Crystal & Symmetry & Case & Theory & Remark & Result & experimental value \\
\hline
Ba$_2$HfO$_6$Pb & P4/mmm, no. 123 & - & MACE-MPA-0 (machine-learned potential) & - & Voigt–Reuss–Hill shear modulus 71.14 GPa; VRH-averaged elastic modulus E 179.8 GPa; elastic constant C$_{11}$ 237.8 GPa; elastic constant C$_{12}$ 72.37 GPa; elastic constant C$_{13}$ 72.29 GPa; elastic constant C$_{33}$ 233.3 GPa & - \\
KSbS2 & R-3m & - & PW91 & - & computed lowest direct bandgap 1.403 eV & KSbS2 (C2/c): band gap = 1.67 eV (polycrystal, 300 K, database entry flagged as not calculated) \\
ReZn & Pm-3m & on the lattice of MnZn & DFT-PBEsol & - & incompressibility 339 GPa & - \\
trigonal Te & P3121 & -2.4% biaxial strain in the (0001) plane, other dimensions held & r²SCAN+D3(BJ) & - & computed lowest direct bandgap 0.207 eV & unstrained Te (P3221): band gap = 0.33 eV \\
InS & - & sheet, +1.6% uniaxial strain in its plane, at right angles to a shortest lattice vector, other dimensions held & r²SCAN+D4 & doubtful & hole effective mass (harmonic mean over directions) 3.283 m0 & - \\
As$_2$MgSi & Pna2$_1$, no. 33 & - & PBE+D3 & doubtful: it includes the strain energy of another functional's geometry & heat of formation -0.34 eV per atom & - \\
Co$_2$NiRuSi$_8$ & C2/m, no. 12 & - & DFT-PBE & - & volume 13.5 Å3/atom & - \\
ordered AlP$_{0.6}$As$_{0.4}$ & I$\bar{4}$m2, no. 119 & - & DFT-PBEsol & - & S-wave velocity of the polycrystalline material 3.835 km/s; θ$_D$ from the mean sound velocity 458.0 K & - \\
Ga3Al2P5 & R3m & - & GFN1-xTB (tight binding) & - & volume 22.0 Å3/atom & - \\
CrS$_2$ & I$\bar{4}$2d, no. 122 & - & SevenNet-l3i5 (machine-learned potential) & doubtful: it includes the strain energy of another functional's geometry & ΔE vs. 1T structure 181.5 meV per atom & - \\
AsGaIn$_2$N$_2$ & P3m1, no. 156 & - & TPSS & doubtful: it includes the strain energy of another functional's geometry & heat of formation 0.03 eV per atom & - \\
TiO2 & P42/mnm & on the lattice of SnO2 & rigid-ion Morse (force field) & - & elastic constant C$_{44}$ 54.76 GPa; Poisson's ratio from the Hill-averaged bulk and shear moduli 0.246; isotropic aggregate V$_P$ 7.294 km/s; S-wave velocity of the polycrystalline material 4.235 km/s; θ$_D$ from the mean sound velocity 611.7 K & unstrained TiO2 (rutile, P42/mnm): C44 = 124.4 GPa (single crystal, 298 K, adiabatic), Poisson's ratio = 0.28, longitudinal speed of sound = 9.21 km/s (isotropic polycrystalline average), transverse speed of sound = 5.14 km/s (polycrystal), Debye temperature = 760 K \\
Cu$_2$NiSn & Cmcm, no. 63 & +1% (001) biaxial strain & DFT (LDA) & - & electronic DOS in a window of about ±0.2 eV centered on the Fermi energy 0.434 states/eV per atom; strain energy per atom 1.622 meV per atom; average in-plane stress (σ$_{xx}$ + σ$_{yy}$)/2 (tensile > 0) 2.123 GPa & - \\
S$_3$Sb$_2$ & - & 2D sheet & DFT-r2SCAN & - & EA 4.03 eV & - \\
NiCuAl & I4mm & +1% biaxial strain in the (100) plane & LDA (VWN) & - & electronic DOS in a window of about ±0.2 eV centered on the Fermi energy 0.442 states/eV per atom; ⟨v$_F$⟩ 6.514 10⁵ m/s & - \\
cubic BaO$_3$Ti & - & -1.5% (001) biaxial strain & DFT-PBEsol & - & volume 12.4 Å3/atom & unstrained BaO3Ti (Pm-3m): volume = 13.14 Å³/atom (298 K, diffraction) \\
Au$_2$NiSn$_3$ & R$\bar{3}$c, no. 167 & - & DFT-PBE & - & heat of formation -0.07 eV per atom & - \\
AsNb$_6$P$_5$ & C2, no. 5 & uniaxially strained by +3% along [100], zero transverse strain & DFT-PBE & - & mean nearest-neighbour distance 2.545 Å; min. As–1NN distance 2.607 Å; largest As–ligand distance in the first coordination shell 2.637 Å & - \\
Hf$_2$S$_3$Se$_3$Sn & - & 2D sheet, biaxial strain ε$_∥$ = +1.5% & PET-MAD-S 1.6 (machine-learned potential) & - & strain energy per atom 4.392 meV per atom; mean normal membrane stress (tension positive) 1.140 N/m & - \\
ordered SnSSe$_{0.5}$Te$_{0.5}$ & P3m1, no. 156 & - & PBE+D3(BJ) & - & volume 25.2 Å3/atom & - \\
In$_3$STe$_2$ & I4/mmm, no. 139 & at 3 gigapascals & DFT-PBEsol & - & electronic DOS in a window of about ±0.2 eV centered on the Fermi energy 0.413 states/eV per atom & - \\
MoSiY & P4/nmm, no. 129 & - & SevenNet-0 (machine-learned potential) & doubtful: the cell is unstable against strain in DFT & incompressibility 85 GPa & - \\
S$_2$Sn$_3$Te & P$\bar{3}$m1, no. 164 & lattice parameters set to Pb$_3$S$_2$Te values & DFT-PBE & without LO-TO splitting & highest-frequency Γ mode without LO–TO splitting 192 cm^-1 & - \\
F$_2$KPb$_2$Sb & P$\bar{6}$m2, no. 187 & at 2 gigapascals & LAK & - & electronic DOS in a window of about ±0.2 eV centered on the Fermi energy 0.116 states/eV per atom & - \\